DFT results

K2NiF4-type Ba2ZrS4 / revTPSS / cell parameter a: 4.974 angstrom / lattice parameter c: 15.774 angstrom [experiment: a = 4.854, c = 15.911 Å (single crystal, 100 K, single-crystal X-ray diffraction)]
Heusler Mn2VAl (space group Fm-3m, #225) / r2SCAN+rVV10 / cell parameter a: 6.032 angstrom [experiment: a = 5.897 Å (L2_1)]
Heusler Co2MnSi (space group Fm-3m) / optB88-vdW / cell parameter a: 5.627 angstrom [experiment: a = 5.62 Å (diffraction)]
olivine-type Tm2ZnS4 / BEEF-vdW / cell parameter a: 13.424 angstrom / unit cell dimension b: 7.806 angstrom / lattice parameter c: 6.320 angstrom [experiment: a = 13.308, b = 7.769, c = 6.285 Å (diffraction, on the paper's own axes)]
Pd2Al (space group Pnma, #62) / revPBE+D3 / cell parameter a: 5.343 angstrom / unit cell dimension b: 4.040 angstrom / lattice parameter c: 7.708 angstrom
A15 triniobium aluminide (space group Pm-3n, #223) / r2SCAN+rVV10 / cell parameter a: 5.172 angstrom [experiment: a = 5.19 Å (powder)]
ZrIrSn (space group P-62c) / r2SCAN / cell parameter a: 7.345 angstrom / lattice parameter c: 7.401 angstrom [experiment: a = 7.321, c = 7.322 Å (single crystal, single-crystal X-ray diffraction)]
Mg2Cu (space group Fddd, #70) / r2SCAN+rVV10 / cell parameter a: 5.207 angstrom / unit cell dimension b: 8.934 angstrom / lattice parameter c: 18.158 angstrom [experiment: a = 5.284, b = 9.07, c = 18.25 Å (diffraction, on the paper's own axes)]
CsSmGeSe4 (space group P212121, #19) / PBE+D3 / cell parameter a: 6.701 angstrom / unit cell dimension b: 7.045 angstrom / lattice parameter c: 18.297 angstrom [experiment: a = 6.707, b = 7.067, c = 18.334 Å (298 K, diffraction, on the paper's own axes)]
CrOCl (space group Pmmn) / optB86b-vdW / cell parameter a: 3.162 angstrom / unit cell dimension b: 3.858 angstrom / lattice parameter c: 7.736 angstrom [experiment: a = 3.179 Å (on the paper's own axes)]
SrMn2As2 (space group P-3m1, #164) / MS2 / cell parameter a: 4.242 angstrom / lattice parameter c: 7.241 angstrom [experiment: a = 4.296, c = 7.3 Å (trigonal CaAl2Si2-type, 300 K, hexagonal setting, powder XRD Rietveld)]
lithium tetraborate (space group I41cd, #110) / LAK / cell parameter a: 9.461 angstrom / lattice parameter c: 10.482 angstrom [experiment: a = 9.477, c = 10.286 Å (tetragonal)]
marcasite-type FeSe2 (space group Pnnm) / OFR2 / cell parameter a: 4.758 angstrom / unit cell dimension b: 5.723 angstrom / lattice parameter c: 3.560 angstrom [experiment: a = 4.801, b = 5.787, c = 3.586 Å (single crystal, on the paper's own axes)]
Ag2GeS3 (space group Cmc21, #36) / revPBE+D3 / cell parameter a: 11.429 angstrom / unit cell dimension b: 7.041 angstrom / lattice parameter c: 6.397 angstrom [experiment: a = 11.791, b = 7.079, c = 6.344 Å (diffraction, on the paper's own axes)]
chalcopyrite CuInS2 (space group I-42d) / vdW-DF-cx / cell parameter a: 5.506 angstrom / lattice parameter c: 11.102 angstrom [experiment: a = 5.517, c = 11.05 Å (tetragonal)]
Ni2ZrSn (space group Fm-3m) / vdW-DF-cx / cell parameter a: 6.241 angstrom [experiment: a = 6.27 Å (MnCu2Al type (Heusler), X-ray powder diffraction)]
defect chalcopyrite mercury gallium selenide (space group I-4, #82) / vdW-DF2 / cell parameter a: 6.033 angstrom / lattice parameter c: 11.308 angstrom [experiment: a = 5.693, c = 10.826 Å (X-ray diffraction)]
cesium bismuth bromide perovskite / rVV10 / cell parameter a: 7.927 angstrom / lattice parameter c: 9.870 angstrom [experiment: a = 7.967, c = 9.842 Å (layered vacancy-ordered perovskite, 300 K, powder XRD)]
AgBiP2S6 (space group P-1, #2) / r2SCAN (remark: it relaxed far from the starting structure) / cell parameter a: 6.460 angstrom / unit cell dimension b: 7.340 angstrom / lattice parameter c: 9.816 angstrom / angle between the b and c axes: 93.81 ° [experiment: a = 6.383, b = 7.144, c = 9.537 Å (single crystal, 298 K, single-crystal X-ray diffraction, on the paper's own axes)]
antimony selenoiodide (space group Pnma, #62) / PBE+D3 / cell parameter a: 8.637 angstrom / unit cell dimension b: 4.111 angstrom / lattice parameter c: 10.406 angstrom [experiment: a = 8.708, b = 4.131, c = 10.422 Å (on the paper's own axes)]
Mn2Al3Si3O11(OH)3 (space group P21/m) / HSE06+D3 (remark: D3 may have made this false) / cell parameter a: 8.575 angstrom / unit cell dimension b: 5.710 angstrom / lattice parameter c: 9.599 angstrom / β: 109.08 °
α-indium(I) chloride / B3LYP (remark: it relaxed far from the starting structure) / cell parameter a: 13.293 angstrom [experiment: a = 12.368 Å (cubic)]
α-Sr3(PO4)2 (space group R-3m) / optB88-vdW / cell parameter a: 5.407 angstrom / lattice parameter c: 19.861 angstrom [experiment: a = 5.378, c = 19.754 Å (diffraction)]
NdScO3 (space group Pnma) / AM05 / cell parameter a: 5.771 angstrom / unit cell dimension b: 7.986 angstrom / lattice parameter c: 5.548 angstrom [experiment: a = 5.777, b = 8.007, c = 5.581 Å (diffraction, on the paper's own axes)]
lanthanum dititanate (space group P21, #4) / vdW-DF2 / cell parameter a: 7.893 angstrom / unit cell dimension b: 5.740 angstrom / lattice parameter c: 13.460 angstrom / β: 98.48 ° [experiment: a = 7.809, b = 5.546, c = 13.014 Å (powder diffraction, on the paper's own axes)]
Na6Si3OS8 (space group P21/c, #14) / rVV10 / cell parameter a: 6.784 angstrom / unit cell dimension b: 14.326 angstrom / lattice parameter c: 17.485 angstrom / β: 112.31 °
H-form phosphorus pentoxide / HSE06+D3 / cell parameter a: 10.018 angstrom / lattice parameter c: 13.400 angstrom [experiment: a = 10.2, c = 13.5 Å (diffraction)]
EuCd2P2 (space group P-3m1, #164) / optB88-vdW / cell parameter a: 4.357 angstrom / lattice parameter c: 7.056 angstrom [experiment: a = 4.325, c = 7.177 Å (trigonal CaAl2Si2-type, 298 K, XRD)]
ZrO2 (space group P42/nmc) / B3LYP / cell parameter a: 3.621 angstrom / lattice parameter c: 5.287 angstrom [experiment: a = 5.11 Å (tetragonal, face-centred fluorite-type cell)]
Y5Sn3 (space group P63/mcm, #193) / r2SCAN+D3 / cell parameter a: 8.918 angstrom / lattice parameter c: 6.547 angstrom [experiment: a = 8.902, c = 6.536 Å (hexagonal, hP16)]
hcp holmium / optB88-vdW / cell parameter a: 3.556 angstrom / lattice parameter c: 5.532 angstrom [experiment: a = 3.58 Å (hexagonal)]
L12 Pd3Sn (space group Pm-3m) / AM05 / cell parameter a: 3.968 angstrom [experiment: a = 3.976 Å (diffraction)]